Simulation summary

According to SevenNet-l3i5+D3(BJ) (machine-learned potential), BaSbAsO6 [P312, #149] has a polycrystalline shear modulus in the Voigt-Reuss-Hill approximation of 46.48 GPa, an aggregate Young's modulus Y (VRH) of 120.3 GPa, a c11 of 210.1 GPa, a c12 of 93.14 GPa, a c13 of 49.93 GPa and a c33 of 121.1 GPa.

According to r2SCAN+D3(BJ), MgAcSnBr [R-3m] has a reciprocal of the direction-averaged inverse hole effective mass of 0.482 m0.

According to WC, NiWTi2 [P4/mmm, #123] has an E_form of -0.2 eV/atom.

At the DFT-HSE06 level, delafossite AlAgO2 [R-3m, #166] ((0001)-plane biaxial strain: +1%) shows a calculated band gap of 2.8 eV. In experiments on unstrained AlAgO2 (3-layer polytype, R-3m), the band gap is 3.2 eV (powder, diffuse reflectance).

At the rVV10 level, Ge4SF6 [R3, #146] shows a bulk modulus K of 21 GPa.

According to DFT-PBEsol, coesite (SiO2) ((010)-plane biaxial strain: -1%) has a calculated Eg (direct) of 5.879 eV. Experiment gives unstrained SiO2 (P42/mnm) an optical gap of 8.75 eV (single crystal, 290 K, optical absorption threshold).

At the DFT (LDA) level, Mg2BaS3 [P-3m1, #164] shows a me* of 0.48 m0.

At the PET-OMat-S (machine-learned potential) level, Ga4C3 [R-3m, #166] (under biaxial strain of +1.6% in the (0001) plane, other dimensions fixed) shows a lowest zone-center optical phonon frequency (negative if imaginary) of 85.55 cm⁻¹.